[SevenNet-0+D3(BJ) (machine-learned potential)] calcium scandium oxide (Ca3Sc4O9) in R3 (remark: without LO-TO splitting): highest optical phonon frequency at Γ = 697 cm-1
[PET-OMat-S (machine-learned potential)] non-modulated tetragonal FeNi2Ga (remark: without LO-TO splitting): highest optical phonon frequency at Γ = 260 cm-1
[SOGGA] calcium lutetium oxide (Ca2Lu2O5) in P4/mmm (remark: without LO-TO splitting): highest optical phonon frequency at Γ = 747 cm-1
[GGA-PBEsol] Mn-In compound Mn2In3 in P4/m (remark: not the ground state; without LO-TO splitting): highest optical phonon frequency at Γ = 197 cm-1
[MACE-MPA-0 (machine-learned potential)] CdBe3Se2Te2 in R3m (remark: without LO-TO splitting): highest optical phonon frequency at Γ = 542 cm-1
[PET-MAD-S 1.6 (machine-learned potential)] scandium silver hafnium sulfide (ScAgHfS4) in Imma (remark: without LO-TO splitting): highest optical phonon frequency at Γ = 361 cm-1
[LDA] BiSeI (bismuth selenoiodide) in P2_1/m (remark: doubtful: it relaxed to a cell whose proportions differ from the given one's by over 8%; without LO-TO splitting): highest optical phonon frequency at Γ = 178 cm-1; vs expt.: BiSeI (Pnma): highest zone-centre phonon = 181 cm⁻¹ (film, Raman)
[MACE-MPA-0 (machine-learned potential)] lanthanum chromium cobalt phosphide (La2CrCo3P4) in P-4m2 (remark: without LO-TO splitting): highest optical phonon frequency at Γ = 312 cm-1
[PET-OMat-S (machine-learned potential)] Mo-Au compound Mo3Au5 in Cmmm (remark: without LO-TO splitting): highest optical phonon frequency at Γ = 189 cm-1
[LDA] NpAl3 in Pm-3m, +4.5% uniaxial strain along [110] (remark: not the ground state; without LO-TO splitting): highest optical phonon frequency at Γ = 284 cm-1
[PET-MAD-S 1.6 (machine-learned potential)] PoCl2 in Fm-3m (remark: without LO-TO splitting): highest optical phonon frequency at Γ = 35 cm-1
[HSE06] gold tantalum selenide (Au2TaSe) in R-3m (remark: without LO-TO splitting): highest optical phonon frequency at Γ = 157 cm-1
[HSE06] Ta-Mo compound TaMo2 in Fd-3m (remark: without LO-TO splitting): highest optical phonon frequency at Γ = 372 cm-1
[r²SCAN] Ga3SbAs2 in I-4m2 (remark: without LO-TO splitting): highest optical phonon frequency at Γ = 256 cm-1
[GGA-PBEsol] strontium vanadium aluminum sulfide (SrVAlS4) in P4/nbm (remark: without LO-TO splitting): highest optical phonon frequency at Γ = 479 cm-1
[PET-OMat-S+D3(BJ) (machine-learned potential)] Au2HgSiS2Se2 in Fmm2 (remark: without LO-TO splitting): highest optical phonon frequency at Γ = 464 cm-1
[r²SCAN] fluorite-type americium dioxide, +0.75% biaxial strain parallel to (001) (remark: without LO-TO splitting): highest optical phonon frequency at Γ = 446 cm-1
[MACE-MPA-0 (machine-learned potential)] silver gold gallium oxide (AgAu3Ga4O8) in R-3m (remark: without LO-TO splitting): highest optical phonon frequency at Γ = 562 cm-1
[GGA-PBEsol] Mn-Ni compound MnNi2 in Cmcm (remark: not the ground state; without LO-TO splitting): highest optical phonon frequency at Γ = 315 cm-1
[r²SCAN] B1 yttrium monoselenide (remark: without LO-TO splitting): highest optical phonon frequency at Γ = 206 cm-1
[MACE-MPA-0 (machine-learned potential)] NbMoSi2C4 in P3m1 (remark: without LO-TO splitting): highest optical phonon frequency at Γ = 659 cm-1
[r²SCAN] Cs2U2O7 (cesium diuranate) in C2/m, +1.5% biaxial strain parallel to (001) (remark: without LO-TO splitting): highest optical phonon frequency at Γ = 784 cm-1
[PET-OMat-S (machine-learned potential)] Cr-Fe compound Cr5Fe in Cmmm (remark: without LO-TO splitting): highest optical phonon frequency at Γ = 307 cm-1
[GGA-PBEsol] barium lead tungsten oxide (Ba2PbWO6) in C2/m (remark: without LO-TO splitting): highest optical phonon frequency at Γ = 774 cm-1
[GGA-PBEsol] RbNaRuF6 in P312 (remark: without LO-TO splitting): highest optical phonon frequency at Γ = 582 cm-1
[r2SCAN+D3(BJ)] C10H24Cu2N4O8 in P-1, pressure: 8 GPa (remark: not the ground state; without LO-TO splitting): highest optical phonon frequency at Γ = 3256 cm-1
[GGA-PBEsol] MgAl2P2 in P63/mmc (remark: without LO-TO splitting): highest optical phonon frequency at Γ = 449 cm-1
[MACE-MPA-0 (machine-learned potential)] Gd4BiSbC4 in P4/mmm (remark: without LO-TO splitting): highest optical phonon frequency at Γ = 511 cm-1
[GGA-PBEsol] C15 ScCo2 (remark: without LO-TO splitting): highest optical phonon frequency at Γ = 331 cm-1
[GFN1-xTB (tight binding)] In7P5As2 in I-4m2 (remark: without LO-TO splitting): highest optical phonon frequency at Γ = 351 cm-1
[rev-vdW-DF2] BiTeF in P63mc (remark: without LO-TO splitting): highest optical phonon frequency at Γ = 208 cm-1
[PET-OMat-S (machine-learned potential)] WAu5 in Cmmm (remark: without LO-TO splitting): highest optical phonon frequency at Γ = 140 cm-1